Simulation summary

r2SCAN+SOC predicts that the neutral point defect Y<sub>Ge</sub> (site 1 of 2) in Y<sub>8</sub>Ge<sub>5</sub>Te [I-4, no. 82] (supercell of 28 atoms) has a DOS near E<sub>F</sub> (about ±0.4 eV) of 0.750 states/eV per atom.
r2SCAN+D3(BJ) gives a neutral S vacancy (next to 1 H) in HSbS2 [P-1] (32-atom cell) an average displacement of first-nearest-neighbor atoms away from the defect site of -1.460 Å and a displacement d<sub>max</sub> of the most displaced host atom of 1.638 Å.
r²SCAN predicts that the neutral point defect V<sub>P</sub> (next to 1 P and 4 Re) in Re<sub>3</sub>P<sub>4</sub> [P-1, no. 2] (supercell of 35 atoms) has a DOS near E<sub>F</sub> (about ±0.4 eV) of 0.400 states/eV per atom.
r²SCAN gives a neutral Mo interstitial in MoZnInF6 [P312] (27-atom cell, from the pure elements) an E<sub>f</sub> of 4.44 eV.
GGA-PBEsol predicts that ScCeSb [I4/mmm, no. 139] has a formation energy from the elements of -0.73 eV atom⁻¹.
DD-r2SCANH predicts that the point defect Se<sub>Ga</sub> in GaP (1 out of 16) (remark: doubtful) has a calculated max. energy gap near E<sub>F</sub> of 0.823 eV. Experimentally, undoped GaP (zinc blende, F-43m) has a band gap of 2.34 eV (10 K).
HSE gives the (100) surface of BeAg2SnS4 [I-42m] (5.2 Å film) an EA of 4.43 eV.
GGA-PBEsol gives ordered CaCuAs<sub>0.5</sub>Sb<sub>0.5</sub> [P-6m2, no. 187] a DOS near E<sub>F</sub> (about ±0.2 eV) of 0.197 states/eV per atom, a modulus of rigidity (Hill average) of 39.92 GPa, a VRH Young's modulus of 98.99 GPa, an elastic modulus C<sub>11</sub> of 155.8 GPa, an elastic modulus C<sub>12</sub> of 55.41 GPa and an elastic modulus C<sub>13</sub> of 32.69 GPa.
r²SCAN predicts that MgRuNiGa [F-43m] has an a-axis length of 5.959 Å.
DFT-LDA gives the (010) face of Ti<sub>3</sub>C<sub>2</sub>O [C2/m, no. 12] (t<sub>film</sub> = 4.5 Å) (remark: doubtful: it includes the strain energy of another functional's geometry) an E<sub>surf</sub> of 3.07 J/m2.
r²SCAN gives the (100) surface of HfZr2CN2 [I4/mmm] (9.7 Å film) an E<sub>surf</sub> of 3.18 J/m2.
N12 predicts that the (100) face of La<sub>3</sub>NOS<sub>2</sub> [C2/m, no. 12] (t<sub>film</sub> = 7.8 Å) has an EA of 2.34 eV.
r²SCAN gives AlTi<sub>3</sub>O [Cmcm, no. 63] a DOS near E<sub>F</sub> (about ±0.4 eV) of 0.595 states/eV per atom.
AM05 predicts that the point defect Lu<sub>Mg</sub> in ilmenite-type MgGeO<sub>3</sub> [R-3, no. 148] (1 out of 8) (remark: doubtful: it includes the strain energy of another functional's geometry) has an energy of substitution of 0.54 eV.
GGA-PBEsol gives NiRhVTa<sub>5</sub> [Pmm2, no. 25] a B<sub>0</sub> of 227 GPa.
r²SCAN gives AgLa<sub>2</sub>P<sub>2</sub>O [C2/m, no. 12] a calculated max. energy gap near E<sub>F</sub> of 0.347 eV and a calculated gap between the highest occupied and lowest unoccupied levels of 0.347 eV.
GGA-PBEsol predicts that CaMgO4 [P21/c] has a mixing energy relative to MgO<sub>2</sub> and CaO<sub>2</sub> in the Pa-3 structure of 19.90 meV per atom.
rev-vdW-DF2 gives the (10-11) face of Ag<sub>2</sub>SrLi<sub>2</sub>P<sub>2</sub> [R-3m, no. 166] (t<sub>film</sub> = 7.4 Å) (remark: doubtful: it includes the strain energy of another functional's geometry) an E<sub>surf</sub> of 1.11 J/m2.
r2SCAN+rVV10 gives the point defect Br<sub>S</sub> in Rh<sub>2</sub>NiS<sub>4</sub> [I4<sub>1</sub>/amd, no. 141] (1 out of 16) (remark: doubtful: it includes the strain energy of another functional's geometry) an energy of substitution of 0.54 eV.
HSE06+D3(BJ) gives S substituting for Se (site 1 of 3) in monoclinic As2Se3 [P21/c] (1 in 24) a calculated max. energy gap near E<sub>F</sub> of 1.747 eV and a calculated gap between the highest occupied and lowest unoccupied levels of 1.747 eV. In the lab, undoped As2Se3 (P21/c) shows a band gap of 1.85 eV.
GGA-PBEsol predicts that Zr6FeAs2 [P-62m] has a DOS near E<sub>F</sub> (about ±0.4 eV) of 0.890 states/eV per atom.
HSE predicts that the (001) face of W<sub>2</sub>VSi<sub>6</sub> [C222, no. 21] (t<sub>film</sub> = 19.3 Å) has a work function Φ of 4.32 eV.
r2SCAN+SOC gives the point defect Br<sub>Se</sub> (next to 1 Ga and 3 Zn) in GaZn<sub>2</sub>AgSe<sub>4</sub> [Pm, no. 6] (1 out of 16) a calculated gap between the highest occupied and lowest unoccupied levels of 0.000 eV.
HSE predicts that PdK<sub>5</sub>O<sub>2</sub>Br [P4/mmm, no. 123] has a calculated max. energy gap near E<sub>F</sub> of 1.660 eV and a calculated gap between the highest occupied and lowest unoccupied levels of 1.660 eV.
DFT-LDA gives ZnHgCdS<sub>3</sub> [P2<sub>1</sub>, no. 4] (remark: doubtful: it includes the strain energy of another functional's geometry) a formation energy from the elements of -0.61 eV atom⁻¹.
r²SCAN predicts that CaCo2SiP [I4mm] has an a-axis length of 3.802 Å, a c-axis lattice parameter of 9.793 Å, a density of 5.091 g cm⁻³, a mean NN distance of 2.375 Å and a minimum distance between any two atoms of 2.220 Å.
DFT-LDA gives Ni5Ge [Cmmm] a DOS near E<sub>F</sub> (about ±0.2 eV) of 1.329 states/eV per atom, a spin polarisation in the vicinity of the Fermi level of -20.08 % and a maximum spin magnetic moment on a single atom of 0.126 μB.
GGA-PBEsol predicts that AlGa<sub>4</sub>N<sub>2</sub>As<sub>3</sub> [R3m, no. 160] (remark: doubtful: it relaxed to a cell whose proportions differ from the given one's by over 8%) has a DOS near E<sub>F</sub> (about ±0.4 eV) of 0.087 states/eV per atom.
GGA-PBEsol gives ordered Sn<sub>0.75</sub>Ge<sub>0.25</sub>Se [P2/c, no. 13] a lowest optical phonon frequency at Γ (imaginary shown as negative) of -59.23 cm-1.
BLYP gives the (10-11) face of AgPd<sub>2</sub>Y<sub>4</sub> [R-3m, no. 166] (t<sub>film</sub> = 8.4 Å) a work function Φ of 1.58 eV.
r²SCAN gives the (100) face of Ni<sub>3</sub>W [I4/mmm, no. 139] (t<sub>film</sub> = 8.9 Å) a mean NN distance of 2.459 Å, a film thickness (nucleus to nucleus) of 7.045 Å and a minimum distance between any two atoms of 2.419 Å.
DFT-LDA predicts that an ultrathin sheet of Sb<sub>2</sub>CrS<sub>6</sub> [C2/m, no. 12] (2 layers thick) has a work function Φ of 5.61 eV.